DFT results

r2SCAN+U gives the (101̄1) surface plane of MnSb₂O₆ (space group P321) (remark: may be polar) an E_surf of 1.28 J/m².
linear response in r2SCAN gives NbRh₇ (space group Fm3̄m) an electron-phonon coupling constant λ of 0.38.
r2SCAN+U predicts that Ba₂NiTeO₆ (space group Fm3̄m) has a magnetic moment of 0.00 μ_B/atom.
r2SCAN meta-GGA predicts that MnFe₂Sn₃ (space group Cmmm) has a magnetic moment of 1.27 μ_B/atom.
Boltzmann equation in r2SCAN+rVV10 gives chalcopyrite ZnSnP2 (space group I-42d) an off-diagonal share of the lattice thermal conductivity at room temperature from r2SCAN Boltzmann transport of 0.42 %, a κL anisotropy (max/min) at room temperature from the r²SCAN phonon BTE of 1.03, a lattice contribution to the thermal conductivity along the least conducting axis at room temperature, calculated by solving the BTE with the r²SCAN functional of 39.99 W/m-K, an average relative linewidth ⟨Γ/ω⟩ at room temperature from the r2SCAN phonon Boltzmann equation of 0.34 % and a mean κ_lat at room temperature obtained by solving the phonon Boltzmann equation with r2SCAN force constants of 40.37 W/m-K. As measured, it has a thermal conductivity of 4.2 W/(m K) (polycrystal, 300 K, flash thermal diffusivity).
r2SCAN+rVV10 predicts that Cu₂HgSiTe₃Se (space group Cm) has a G of 24 GPa and a Young's modulus of 63 GPa.
r2SCAN with independent particles and HSE06's gap, at long wavelengths gives Sc2S3 (space group Fddd) a static birefringence Δn (IPA) of 0.013 and a static refractive index in the independent-particle approximation of 2.61.
HSE06 hybrid DFT predicts that BaAl₂Ti₂O₈ (space group P3̄) has a computed bandgap energy of 6.57 eV.
HSE06 hybrid DFT predicts that YGaN₂ (space group Pmc2₁) has a computed minimum direct energy gap of 2.42 eV, a crystal density of 5.39 g cm⁻³ and an E_hull (compound itself excluded from the hull) of 211 meV atom⁻¹.
r2SCAN+U, with independent particles predicts that Fe2WO6 (space group Pbcn) (gap: own, wavelength: 365, period: 100, width: 30, height: 150) has a real part of the film's complex refractive index at 365 nm of 3.16 and a k (film, λ = 365 nm) of 1.02.
Boltzmann equation in r2SCAN+rVV10 gives AgZnInTe₃ (space group C222₁) (temperature: 300) a mean κ_lat at room temperature obtained by solving the phonon Boltzmann equation with r2SCAN force constants of 2.08 W/m-K, a lattice contribution to the thermal conductivity along the least conducting axis at room temperature, calculated by solving the BTE with the r²SCAN functional of 1.59 W/m-K, a κL anisotropy (max/min) at room temperature from the r²SCAN phonon BTE of 1.46, an average relative linewidth ⟨Γ/ω⟩ at room temperature from the r2SCAN phonon Boltzmann equation of 2.52 % and an off-diagonal share of the lattice thermal conductivity at room temperature from r2SCAN Boltzmann transport of 5.02 %.
r2SCAN meta-GGA predicts that the (0 1 1) surface plane of Sr₅Rh₁₄B₁₀ (space group Fmmm) has an E_surf of 1.78 J/m².
Boltzmann transport at a constant relaxation time (r2SCAN's bands fitted to HSE06's, with spin-orbit coupling) predicts that ordered Bi₂Te₁.₅Se₁.₅ (space group R3m) (temperature: 600, bands: hse06) has an undoped Seebeck coefficient at 600 K of 142 μV/K.
r2SCAN meta-GGA gives Mn₃TeO₆ (space group R3̄) a maximum atomic magnetic moment μ_max of 4.12 μ_B, a saturation magnetization of 0.00 T and an energy advantage of parallel spin alignment over the best alternative arrangement of -29 meV per magnetic atom.
r2SCANh predicts that corundum-type In2O3 (space group R-3c) has a high-frequency dielectric constant ε∞ of 4.18, a min. optical phonon freq. (Γ point) of 131 cm-1 and a max. Gamma-point phonon frequency (incl. LO/TO splitting) of 626 cm-1. When In2O3 (Ia-3) is measured, the electronic permittivity is 4.08 (single crystal).
AMSET without the carriers' screening of phonons (r2SCAN's bands fitted to HSE06's, with spin-orbit coupling) gives ZrSnSe₄ (space group Imm2) an AMSET electron drift mobility at T = 600 K of 16 cm2/V·s, an AMSET power factor at 600 K and optimal electron doping of 26.0 μW/(cm K²), a Seebeck coefficient calculated with AMSET at 600 K and an electron concentration of 10¹⁹ cm⁻³ of -477 μV/K, a ZT at optimal n-type doping (T = 600 K, assumed κL) of 0.91, an AMSET-calculated n-type mobility at 600 K along the axis with the second-highest mobility of 3 cm2/V·s and a Fröhlich scattering rate for electrons in the pristine material at 600 K of 195.6 per ps.